DFT results

According to PBEsol, Cs2TiBr4Cl2 (space group I4/mmm) (remark: doubtful) has a harmonic mean of the directional hole effective masses of 1.091 m0.

According to r²SCAN, ZrNiSi2 (space group P4/nmm) has a bulk modulus B of 141 GPa.

At the WC level, AgIr7 (space group P4/mmm) shows a density of states within about 0.2 eV of the Fermi energy of 0.877 states/eV per atom.

At the PBEsol level, Zr3Ag (space group Pm-3n) shows a ρ(300 K) of 58.7 uOhm cm.

At the rVV10 level, SnSeS4 (space group P2/m) shows a V/N of 22.7 Å³ per atom.

According to r²SCAN+SOC, Rh5Ge3 (space group Cmmm) has a V/N of 13.9 Å³ per atom.

At the PBEsol level, Cd3MgSe3Te (space group P3m1) (remark: doubtful) shows a static dielectric constant κ of 10.2.

At the PBEsol level, elemental rhodium (Rh) (space group P63/mmc) ((0001) biaxial strain, ε = +2%) shows a density of states within about 0.2 eV of the Fermi energy of 1.540 states/eV per atom, an average electron speed at the Fermi level of 3.933 10⁵ m/s, a free-carrier plasma energy averaged over all directions of 7.817 eV, an ωp (basal plane) of 7.843 eV, a ħω_p,c of 7.766 eV and a directionally averaged resistivity–mean free path product of 4.067 10⁻¹⁶ Ω m². Measurements on Rh (Fm-3m) find a product of resistivity and mean free path of 4.5 10⁻¹⁶ Ω m² (film, by Fuchs' model, Fuchs-Sondheimer fit of resistivity against thickness). Measurements on unstrained Rh (Fm-3m) find a plasma energy of 4.16 eV (from infrared Drude fit, optical) and a plasma energy of 5.19 eV (from infrared Drude fit, optical).

At the r²SCAN level, TiZrMo2Si2 (space group I4mm) (remark: without LO-TO splitting) shows a top zone-centre optical mode of 391 1/cm.

According to PBEsol+D3, CaAg5 (space group F-43m) has a V/N of 18.8 Å³ per atom.

At the r²SCAN+rVV10+SOC level, SrSn4Se2S3 (space group Immm) (on the lattice of SrPb4Se2S3) shows a calculated electronic band gap of 0.34 eV.

At the PBEsol+D3 level, SnGe3C2 (space group P3m1) shows a density of states within about 0.2 eV of the Fermi energy of 0.121 states/eV per atom.